Calculated properties

Experimentally, Al2Co3O12Si3 (Ia-3d) has a volume of 9.41 Å³/atom (diffraction). garnet-type Al₂Co₃O₁₂Si₃ was studied in r2SCAN, where its volume equals 9.3 Å³ per atom.